DFT results

We ran DFT (PBEsol) on Ta2AuZn [P4/mmm] and found that its atomic volume is 16.2 Å3/atom.
Experimentally, unstrained Sn (Fd-3m) has a volume of 34.19 Å³/atom (diffraction). We ran DFT (r2SCAN) on alpha-Sn [Fd-3m] ((110) plane strained biaxially by -1%) and found that its atomic volume is 34.9 Å3/atom.
When Pt2Pd2Ag [C2/m] is calculated with DFT (PBEsol), the atomic volume is 15.1 Å3/atom.
When Ba2TaS2Se2 [I4/mmm] is calculated with DFT-LDA, the atomic volume is 25.7 Å3/atom.